Computed values

With DFT (PBEsol), we obtain for Hf4CN [I-4m2, tetragonal] a lattice constant a of 4.474 Å, a lattice constant c of 9.386 Å, a density of 13.08 g/cm³, a mean distance to the nearest neighbour of 2.218 Å, a shortest distance from C to its first shell of neighbours of 2.224 Å and a longest distance from C to its first shell of neighbours of 2.241 Å.

Calculations on WTa5N3 [Cm, monoclinic] (ε_biax = -1% in the (100) plane) with DFT (r2SCAN) yield a lattice constant a of 5.308 Å, a lattice constant b of 9.018 Å, a lattice constant c of 4.887 Å, a density of 16.05 g/cm³, a mean distance to the nearest neighbour of 2.118 Å and a shortest distance from N to its first shell of neighbours of 2.084 Å.

With DFT (LDA), we obtain for TiMo3N4 [P-3m1] (+1% biaxial strain in the (0001) plane) a lattice constant a of 2.839 Å, a lattice constant c of 11.04 Å, a density of 8.444 g/cm³, a mean distance to the nearest neighbour of 2.131 Å, a shortest distance from Ti to its first shell of neighbours of 2.150 Å and a longest distance from Ti to its first shell of neighbours of 2.150 Å.

With DFT (PBEsol), we obtain for IrTiO4 [Cmmm, orthorhombic] (under uniaxial strain of +0.5% in the [001] direction) a lattice constant a of 6.401 Å, a lattice constant b of 6.435 Å, a lattice constant c of 3.075 Å, a density of 7.972 g/cm³, a mean distance to the nearest neighbour of 1.970 Å and a shortest distance from Ir to its first shell of neighbours of 1.969 Å.

Calculations on RhLaGe3 [I4mm, tetragonal] (ε_biax = -3% in the (110) plane) with DFT (r2SCAN) yield a lattice constant a of 4.436 Å, a lattice constant c of 9.775 Å, a density of 7.950 g/cm³, a mean distance to the nearest neighbour of 2.557 Å, a shortest distance from La to its first shell of neighbours of 3.160 Å and a longest distance from La to its first shell of neighbours of 3.571 Å. In the lab, unstrained RhLaGe3 (I4mm) shows a = 4.42, c = 10.046 Å (300 K, neutron powder diffraction).

Calculations on BiSb3Se6 [R3m, rhombohedral] with PBE+D3(BJ) yield a lattice constant a of 4.054 Å, a lattice constant c of 56.28 Å, a density of 6.516 g/cm³, a mean distance to the nearest neighbour of 2.850 Å, a shortest distance from Sb to its first shell of neighbours of 2.804 Å and a longest distance from Sb to its first shell of neighbours of 2.982 Å.

With DFT (PBE), we obtain for ordered CuIn0.5Al0.5O2 [P2/m, monoclinic] (ε_biax = -1.6% in the (001) plane) a lattice constant a of 5.387 Å, a lattice constant b of 3.054 Å, a lattice constant c of 6.070 Å, a density of 5.806 g/cm³, a mean distance to the nearest neighbour of 1.909 Å and a shortest distance from O to its first shell of neighbours of 1.858 Å.

Calculations on Al3TiC3 [P63/mmc, hexagonal] (ε_biax = -1% in the (0001) plane) with DFT (PBE) yield a lattice constant a of 3.277 Å, a lattice constant c of 16.43 Å, a density of 3.582 g/cm³, a mean distance to the nearest neighbour of 2.028 Å, a shortest distance from Al to its first shell of neighbours of 1.892 Å and a longest distance from Al to its first shell of neighbours of 2.038 Å.

Calculations on ordered Sn0.75Si0.25O2 [C2/m, monoclinic] (ε_biax = +1% in the (001) plane) with DFT (r2SCAN) yield a lattice constant a of 9.209 Å, a lattice constant b of 6.227 Å, a lattice constant c of 4.616 Å, a density of 6.427 g/cm³, a mean distance to the nearest neighbour of 1.904 Å and a shortest distance from Sn to its first shell of neighbours of 1.998 Å.

With DFT (PBEsol), we obtain for Nb [Im-3m] (at 10 GPa) a lattice constant a of 3.217 Å, a density of 9.265 g/cm³, a mean distance to the nearest neighbour of 2.786 Å, a shortest distance from Nb to its first shell of neighbours of 2.786 Å, a longest distance from Nb to its first shell of neighbours of 2.786 Å and a change in volume of -4.797 %. When Nb (Im-3m) at ambient pressure is measured, a = 3.3 Å (293 K, X-ray diffraction). When Nb (bc cubic, Im-3m) at ambient pressure is measured, the density is 8.57 g/cm³ (293 K).

Calculations on Fe5Pt2Ni3 [P2/m] with DFT (PBEsol) yield a lattice constant a of 6.260 Å, a lattice constant b of 2.587 Å, a lattice constant c of 7.638 Å, a density of 11.79 g/cm³, a mean distance to the nearest neighbour of 2.484 Å and a β of the conventional cell of 105.7 °.

Calculations on ordered Ta0.5Nb2.5Mo3Al2 [C2, monoclinic] (ε_biax = -2.4% in the (001) plane) with DFT (r2SCAN) yield a lattice constant a of 6.974 Å, a lattice constant b of 6.990 Å, a lattice constant c of 10.31 Å, a density of 8.784 g/cm³, a mean distance to the nearest neighbour of 2.554 Å and a shortest distance from Ta to its first shell of neighbours of 2.590 Å.